formula, symmetry, system, theory, remark, result, measured
B2PAs, I-42d, -, HSE, -, elastic modulus C33 331.2 GPa; elastic modulus C44 180.8 GPa; Voigt-Reuss-Hill Poisson ratio ν_VRH 0.132; calculated Vickers hardness (empirical relation) 23.73 GPa; longitudinal sound speed in the polycrystalline material 9.356 km/s; shear sound speed (polycrystalline) 6.091 km/s, -
NiPdRh4, Amm2, -, r²SCAN, -, cell volume per atom 13.8 A^3/atom, -
delafossite ScAgO2, R-3m, -, HSE, -, calculated minimum direct band gap 4.164 eV; mh* (harmonic average over directions) 0.716 mₑ; Hill shear modulus 41.79 GPa; isotropic Young's modulus in the Voigt–Reuss–Hill (VRH) scheme 113.5 GPa; elastic modulus C11 217.4 GPa; elastic modulus C12 66.71 GPa, -
Ti2Ba2O5, Pmmm, -, MACE-MPA-0 (machine-learned potential), without LO-TO splitting, top zone-centre optical mode 467 cm^-1, -
YLiO2, P4/nmm, -, r²SCAN+D3(BJ), doubtful, mh* (harmonic average over directions) 1.816 mₑ, -
ZnMgCa2N, P4/mmm, -, HSE, -, E_form -0.40 eV atom⁻¹, -
y-Y2Si2O7, -, "biaxial ε∥ = -0.5%, (010) plane", MACE-MPA-0 (machine-learned potential), -, cell volume per atom 13.3 A^3/atom, unstrained Y2Si2O7 (P21/m): volume = 12.79 Å³/atom (diffraction)
AuMgCaSi2, I-4m2, -, LDA, -, E_form -0.55 eV atom⁻¹, -
VZr3Se5Te3, P3m1, -, PBEsol+DMFT, -, largest screened d-shell local moment in the paramagnetic phase 1.721 Bohr magnetons; largest instantaneous d-shell magnetic moment 2.357 Bohr magnetons; quasiparticle mass enhancement 1/Z 2.728, -
Mn2NbS4, C2/m, -, GGA-PBEsol, -, cell volume per atom 15.3 A^3/atom, -
Si3As4, P-43m, uniaxial [111] strain of -4.5%, WC, -, calculated minimum direct band gap 0.302 eV, -
BiIn2GaTe6, Cm, -, rev-vdW-DF2, -, electron effective mass m* 0.27 mₑ, -
Hg2Mg5S7, I-4m2, -, r²SCAN, -, E_form -1.25 eV atom⁻¹, -
InSc2N, R-3m, uniaxial [0001] strain of -1%, AM05, -, density of electronic states g(E) within roughly 0.2 eV on either side of the Fermi level 0.528 states/eV per atom; average Fermi velocity 4.422 10⁵ m/s, -
Ga2Se2Te, I41md, "biaxial ε∥ = +0.5%, (100) plane", r²SCAN, doubtful, electron effective mass m* 0.41 mₑ, -
Rh3CuAl4, Pmmm, -, r²SCAN, -, lattice constant a 2.951 angstrom; lattice constant b 4.219 angstrom; c 8.471 angstrom; mass per unit volume 7.561 g/cm3; average nearest-neighbor distance 2.574 angstrom, -
AlGaHg2Cl4, Cm, -, GGA-PBEsol, -, E_form -0.92 eV atom⁻¹, -
1T-MnTe2, P-3m1, -, HSE, -, calculated energy band gap 0.00 eV, -
ZnAu4, I4/mmm, -, GGA-PBEsol, -, cell volume per atom 16.3 A^3/atom, -
PdCoFe2, Cmmm, -, GGA-PBEsol, -, cell volume per atom 12.1 A^3/atom, -
Cu2Fe3, R-3m, -, MACE-MPA-0 (machine-learned potential), not the ground state, B0 115 GPa, -
Mn2N, Pnnm, "biaxial ε∥ = +2%, (001) plane", r²SCAN, -, lattice constant a 4.468 angstrom; lattice constant b 5.022 angstrom; c 2.763 angstrom; mass per unit volume 6.636 g/cm3; average nearest-neighbor distance 1.960 angstrom; shortest N nearest-neighbour distance 1.960 angstrom, unstrained Mn2N (phase not stated): density = 6.51 g/cm³ (X-ray)
InAu6Sr2, Fm-3m, under 1 GPa pressure, PET-MAD-S 1.6 (machine-learned potential), -, cell volume per atom 23.6 A^3/atom, -
RhTa, P4/mmm, -, BEEF-vdW, -, elastic modulus C13 171.9 GPa; elastic modulus C33 373.4 GPa; elastic modulus C44 111.5 GPa; Voigt-Reuss-Hill Poisson ratio ν_VRH 0.338; longitudinal sound speed in the polycrystalline material 4.850 km/s; shear sound speed (polycrystalline) 2.398 km/s, -